{"formula": "bismuth trisulfide", "sg": "R-3c, No. 167", "xc": "DFT-r2SCAN", "volume [Å³/atom]": 27.8, "experiment": "Bi2S3 (Pnma): volume = 25.11 Å³/atom (diffraction)"}
{"formula": "Cs1 K1 Li2 O2", "sg": "Cm, No. 8", "xc": "N12", "theoretical smallest direct gap [eV]": 2.132}
{"formula": "Hf1 Mo1 Pd1 Zr1", "sg": "P4mm, No. 99", "xc": "WC", "remark": "doubtful: it includes the strain energy of another functional's geometry", "formation energy [eV/atom]": -0.45}
{"formula": "Au1 Li1 Te2", "sg": "P3m1, No. 156", "xc": "SevenNet-l3i5 (machine-learned potential)", "remark": "without LO-TO splitting", "highest zone-center phonon frequency [cm-1]": 380}
{"formula": "LaBiO4", "sg": "C2/c", "xc": "evGW@r2SCAN", "theoretical band gap [eV]": 3.27}
{"formula": "Rh1 Te5", "sg": "Cmmm, No. 65", "case": "pressurized to 1.5 GPa", "xc": "r2SCAN-L", "density of states within about 0.2 eV of the Fermi level [states/eV per atom]": 0.471}
{"formula": "Al1 Co4 Ga3 Y2", "sg": "Amm2, No. 38", "case": "cell parameters taken from Y2Rh4AlGa3", "xc": "DFT-r2SCAN", "remark": "without LO-TO splitting", "highest zone-center phonon frequency [cm-1]": 333}
{"formula": "Mo1 Ru3", "sg": "I4/mmm, No. 139", "xc": "rev-vdW-DF2", "density of states within about 0.2 eV of the Fermi level [states/eV per atom]": 0.904, "mean Fermi velocity [10⁵ m/s]": 5.038}
{"formula": "Ge2 S3 Se1 Sn2", "sg": "Cm, No. 8", "case": "+2% biaxial (001) strain at constant perpendicular cell length", "xc": "DFT-PBEsol", "lowest optical phonon at the zone centre (negative if imaginary) [cm⁻¹]": 48.35}
{"formula": "Mg1 Sc2 Si2", "sg": "P4/mbm, No. 127", "case": "cell parameters taken from Sc2AlSi2", "xc": "DFT-HSE06", "theoretical band gap [eV]": 0.00}
{"formula": "Ag1 F1 Pb1 Te1", "sg": "P4/nmm, No. 129", "case": "pressurized to 1.5 GPa", "xc": "r2SCANh", "theoretical band gap [eV]": 1.59}
{"formula": "N6 Zn1", "sg": "P2_1/c, No. 14", "case": "(001) biaxial strain, ε = -1%", "xc": "r2SCAN+D3(BJ)", "lattice constant a [Å]": 3.406, "lattice constant b [Å]": 15.93, "lattice constant c [Å]": 7.384, "density [g/cm³]": 2.656, "mean distance to the nearest neighbour [Å]": 1.277, "shortest distance from Zn to its first shell of neighbours [Å]": 1.970, "experiment": "N6 Zn1 (P21/c): a = 3.459, b = 16.261 Å (experimental cell quoted from ICSD 430428, on the paper's own axes)"}
{"formula": "TiSnTaS6", "sg": "P3m1", "xc": "rVV10", "formation energy [eV/atom]": -0.99}
{"formula": "AuIn3As2Te2", "sg": "P-4m2", "xc": "DFT-PBEsol", "volume [Å³/atom]": 30.3}
{"formula": "Ga1 Li3", "sg": "Fm-3m, No. 225", "case": "(110) biaxial strain, ε = -2.4%", "xc": "DFT-r2SCAN", "lowest optical phonon at the zone centre (negative if imaginary) [cm⁻¹]": 206.6}
{"formula": "Fe1 Mg1 Pt2", "sg": "P4/mmm, No. 123", "xc": "DFT-HSE06", "net magnetic moment [μB/atom]": 1.02}